Calculated properties

formula, space group, case, method, remark, result, measured
ordered In0.5Al0.5Bi, "R3m, No. 160", -, PBE+D3, -, calculated bandgap 0.00 eV, -
gallium(II) sulfide, -, two-dimensional structure, DFT (PBE), -, VBM depth below vacuum 6.22 eV, -
ordered Cd0.2Zn0.8S, "R3m, No. 160", under uniaxial strain of +0.75% in the [0001] direction, DFT (PBEsol), -, orientationally averaged effective hole mass (harmonic average) 0.503 m₀; strain energy Es 0.344 meV per atom; uniaxial stress σ (positive in tension) 0.858 GPa, -
PdPt2TiSi4, "Pm, No. 6", -, DFT (r2SCAN), -, distance from silicon to the closest atom in its first coordination shell 2.412 Å; first-shell Si bond distance (max.) 2.739 Å, -
BaAg2Se2, P-3m1, on the lattice of BaAg2S2, DFT (PBEsol), -, average nearest-neighbor distance 2.714 Å; Se-site bond length averaged over the 4 nearest neighbours 2.630 Å, -
BiSbSe2I2, "Pmn2_1, No. 31", "(010) biaxial strain, ε = -0.75%", PET-OMat-S+D3(BJ) (machine-learned potential), -, atomic volume 31.0 Å^3/atom, -
vanadium nitride, "P6_3/mmc, No. 194", starting prototype: NiAs, DFT (PBE), -, E_form -1.08 eV per atom, VN (Fm-3m): formation enthalpy = -52 kcal/mol (298 K)
GeZrN2, "R-3m, No. 166", -, optB88-vdW, -, E_form -0.77 eV per atom, -
NiPdPtFe, "Pmmm, No. 47", -, SevenNet-l3i5 (machine-learned potential), -, lowest zone-center optical phonon frequency (negative if imaginary) 64.69 cm-1, -
Ga2Cu2S3Se, "Pc, No. 7", -, DFT (PBE), doubtful: it includes the strain energy of another functional's geometry, E_form -0.54 eV per atom, -
2H-copper gallium oxide, "P6_3/mmc, No. 194", "(11-20) biaxial strain, ε = -1%", DFT (LDA), -, (11-20) out-of-plane strain 0.851 %, -
Sc2O2Te, "I4/mmm, No. 139", -, hybrid DFT (HSE06), -, calculated lowest direct band-gap energy E_dir 2.492 eV, -
InKP2S7, "C2, No. 5", "ε_biax = +3% in the (010) plane, all other strains zero", HSE06@PBE, -, calculated bandgap 3.05 eV, -
GeSi3, P3m1, -, DFT (r2SCAN), -, a-axis lattice constant 3.866 Å; lattice parameter c 6.393 Å; crystal density 3.149 g/cm^3; average nearest-neighbor distance 2.369 Å, -
Al2CuNi, "P4/mmm, No. 123", -, DFT (r2SCAN), -, density of electronic states g(E) within roughly 0.2 eV on either side of the Fermi level 0.215 states/eV per atom; Fermi velocity averaged over the Fermi surface 9.581 10⁵ m/s, -
Co9S8, Fm-3m, -, PET-OMAD-S (machine-learned potential), -, atomic volume 13.1 Å^3/atom, volume = 14.39 Å³/atom (diffraction)
germanium monosulfide, -, two-dimensional structure, WC, -, calculated bandgap 1.30 eV, -
wurtzite gallium arsenide, -, "(0001) biaxial strain, ε = -1.5%", DFT (PBE), -, (0001) out-of-plane strain 0.535 %, -
CsInMn2F10, Pmma, -, PBE+U, -, a-axis lattice constant 7.808 Å; unit cell dimension b 7.501 Å; lattice parameter c 6.994 Å, -
Ti3C2, R3m, +3% biaxial strain in the (0001) plane, DFT (PBE), -, a-axis lattice constant 3.185 Å; lattice parameter c 21.71 Å; crystal density 4.377 g/cm^3; average nearest-neighbor distance 2.127 Å; distance from titanium to the closest atom in its first coordination shell 2.085 Å; first-shell Ti bond distance (max.) 2.254 Å, -
W2CSi, R-3m, on the lattice of Ta2CSi, DFT (PBE), -, density of electronic states g(E) within roughly 0.2 eV on either side of the Fermi level 0.703 states/eV per atom; Fermi velocity averaged over the Fermi surface 3.880 10⁵ m/s, -
NiCo2Fe, "C2/m, No. 12", -, DFT (PBEsol), -, magnetization M 1.64 μ_B/atom, -
spinel MgIn2O4, Fd-3m, -, SCAN, -, atomic volume 12.7 Å^3/atom, -
zinc-blende ZnO, -, "(111) biaxial strain, ε = +1%", PET-MAD-S 1.6 (machine-learned potential), -, strain energy Es 1.690 meV per atom; average of the two in-plane principal stresses (tension taken as positive) 2.394 GPa, -
W5S6Se4, Cm, -2.4% biaxial strain in the (001) plane, PBE+D3(BJ), -, orientationally averaged effective hole mass (harmonic average) 0.697 m₀; strain energy Es 10.72 meV per atom; average of the two in-plane principal stresses (tension taken as positive) -4.077 GPa, -
YAgCs2Cl6, "Fm-3m, No. 225", -, DFT (PBEsol), -, static relative permittivity 11.5, -
tetragonal perovskite lead titanate, -, under uniaxial strain of -3% in the [100] direction, PET-OMAD-S (machine-learned potential), -, atomic volume 12.9 Å^3/atom, "unstrained PbTiO3 (P4mm): volume = 12.67 Å³/atom (158 K, diffraction)"
HfSn2S6, "P-3m1, No. 164", "(0001) biaxial strain, ε = -2%", GLLB-SC, -, calculated bandgap 2.02 eV, -
BiAlCa4, "P4mm, No. 99", -, DFT (PBE), -, lowest zone-center optical phonon frequency (negative if imaginary) 67.54 cm-1, -
Cu3YBa2O8, "P4/mmm, No. 123", "(001) biaxial strain, ε = -3%", SCAN, doubtful, density of electronic states g(E) within roughly 0.4 eV on either side of the Fermi level 0.402 states/eV per atom, -
InGa2P3, Cmc21, -, DFT (LDA), -, calculated lowest direct band-gap energy E_dir 0.856 eV, -
SnSi2O6, "C2, No. 5", "(001) biaxial strain, ε = -0.8%", DFT (PBE), -, calculated lowest direct band-gap energy E_dir 3.460 eV, -